crystal	symmetry	system	observed	functional	remark	result
Ag2PdO2	Immm	-	volume = 13.56 Å³/atom (diffraction)	rSCAN	-	volume 13.6 Å^3/atom
Sb2SeTe2	-	free-standing 2D crystal, uniaxial Δa/a0 = +0.75%, with a the shortest lattice vector	-	r²SCAN	-	theoretical minimum direct band gap 0.957 eV
ordered Hf0.25Ti0.75O2	P2/c	ordered, space group P2/c, 25% unlike pairs	-	r²SCAN	doubtful: it includes the strain energy of another functional's geometry	energy relative to the ordered C222 structure -0.843 meV/atom
ordered AlP0.875As0.125	Cm	-	-	PBE+D3	-	theoretical minimum direct band gap 0.662 eV
CoCuTe4	P2_1/c	ε_biax = +3% in the (001) plane	-	GGA-PBEsol	-	volume 22.3 Å^3/atom
Ta5NbN6	P-6	-1.2% uniaxial strain parallel to [11-20]	-	GGA-PBEsol	-	electronic DOS in a window of about ±0.4 eV centered on the Fermi energy 0.107 states/eV per atom; ΔE vs. the undeformed cell 2.433 meV/atom; uniaxial stress (+ tensile, − compressive) -5.471 GPa
ordered Ge0.4Si0.6	C2/m	ε_biax = +1% in the (001) plane	-	GFN1-xTB (tight binding)	doubtful: the gap is so narrow that the bands may be inverted	hole effective mass (harmonic mean over directions) 0.221 m₀
AlNO4	P3_121	under +4.5% shear between [0001] and [1-100]	-	PET-MAD-S 1.6 (machine-learned potential)	-	ΔE vs. the undeformed cell 3.311 meV/atom; τ_shear 2.284 GPa
MnFeCo3Ni3	P4mm	using the MnFePd3Ni3 cell parameters	-	WC	-	electronic DOS in a window of about ±0.2 eV centered on the Fermi energy 1.162 states/eV per atom; DOS spin polarization near EF -67.09 %; largest single-site spin moment (m_max) 3.520 Bohr magnetons
ordered Ge0.375Si0.625	P3m1	under +2.25% shear between [1-100] and [0001]	-	LDA	-	theoretical band gap 0.27 eV
ordered HfS0.5Se1.5	-	free-standing 2D crystal, +3% in-plane biaxial strain	-	GGA-PBE	-	CBM depth below vacuum 4.95 eV
TiWSi2	Pmm2	-	-	r²SCAN	-	theoretical density 8.210 g/cm^3; mean nearest-neighbour distance 2.606 Å; unit-cell edge length a 3.078 Å; b-axis length 4.013 Å; lattice parameter c 4.714 Å; average W-site bond length (12 nearest neighbors) 2.755 Å
TiC3O8	C2	-	-	SevenNet-l3i5+D3(BJ) (machine-learned potential)	-	compression modulus 68 GPa
ZrS2	-	sheet	-	PET-OMAD-S (machine-learned potential)	without LO-TO splitting	highest phonon wavenumber at q = 0 (without LO–TO splitting) 337 cm⁻¹
ZrSnSe4	P-3m1	ε_biax = +2.4% in the (0001) plane	-	PBE+D3(BJ)	-	volume 25.6 Å^3/atom
ordered In0.5Sc0.5N	P3m1	-	-	LDA	-	second-order elastic constant C13 126.2 GPa; second-order elastic constant C33 84.67 GPa; second-order elastic constant C44 69.04 GPa
ordered W0.25Mo0.75S1.5Se0.5	Cm	P = 6 GPa	-	GGA-PBE	doubtful	CBM effective mass 0.50 m₀
MoCo2	P63/mmc	-	-	PET-OMat-S (machine-learned potential)	without LO-TO splitting	highest phonon wavenumber at q = 0 (without LO–TO splitting) 391 cm⁻¹
ordered Sn0.5Ge0.25Si0.25O2	Cmm2	ε_biax = -2.4% in the (010) plane	-	GGA-PBEsol	-	unit-cell edge length a 6.254 Å; b-axis length 6.483 Å; lattice parameter c 5.883 Å; theoretical density 6.491 g/cm^3; mean nearest-neighbour distance 1.850 Å; distance from silicon to the closest atom in its first coordination shell 1.759 Å
Al6P5As	P-4m2	P = 3 GPa	-	GGA-PBEsol	-	softest optical mode frequency at q = 0 (negative if unstable) 74.23 cm⁻¹
Hf3S5Te	-	sheet	-	HSE06@PBE	doubtful	CBM depth below vacuum 4.56 eV
Ni2MnIn	Fm-3m	-	net moment = 1.1 μB/atom	AM05	-	net magnetization 1.04 μB/atom
PtCu	P4/mmm	P = 3 GPa	-	GGA-PBE	-	volume 13.8 Å^3/atom
Mn2HgS3	Imm2	ISPIN = 1	-	r²SCAN	doubtful: it includes the strain energy of another functional's geometry	energy relative to the FM-initialized state 2053 meV per Mn atom
ordered Sn0.25Si0.25Ge0.5	P-4m2	ε_biax = -1% in the (001) plane	-	PET-MAD-S 1.6 (machine-learned potential)	-	volume 24.6 Å^3/atom
Ga8Se7S	P3m1	at 0.5 GPa	-	PBE0@PBE	-	theoretical band gap 2.14 eV
Zn2AsI	R3m	ε_biax = +1% in the (0001) plane	-	GGA-PBEsol	-	unit-cell edge length a 4.198 Å; lattice parameter c 21.34 Å; theoretical density 5.088 g/cm^3; mean nearest-neighbour distance 2.477 Å; distance from arsenic to the closest atom in its first coordination shell 2.345 Å; maximum first-shell As–neighbour separation r_max 2.425 Å
WTeO6	P4mm	-	-	r²SCAN	doubtful	hole effective mass (harmonic mean over directions) 1.399 m₀
CdHgBe2S4	P3m1	-	-	GGA-PBE	-	softest optical mode frequency at q = 0 (negative if unstable) 33.31 cm⁻¹
HfZrTi2O8	C222	-1.5% uniaxial strain along [010]	-	GGA-PBE	doubtful	hole effective mass (harmonic mean over directions) 2.506 m₀
HfZr2SiO8	I-4	P = 20 GPa	-	GLLB-SC	-	CBM effective mass 1.46 m₀
Mg2CdZnO4	P4mm	-	-	SevenNet-l3i5 (machine-learned potential)	-	Hill shear modulus 46.70 GPa; Hill-averaged Young's modulus 125.0 GPa; second-order elastic constant C11 256.3 GPa; second-order elastic constant C12 90.38 GPa; second-order elastic constant C13 116.6 GPa; second-order elastic constant C33 116.4 GPa